Simulation summary

When NbPt3S4Se4 in P2/m is calculated with rVV10, the volume is 21.2 Å³ per atom.
We ran PET-OMAD-S (machine-learned potential) on body-centered tetragonal zinc oxide (biaxially strained by +1% in the (001) plane) and found that its volume is 12.5 Å³ per atom. Experimentally, unstrained ZnO (P63mc) has a volume of 11.80 Å³/atom (diffraction).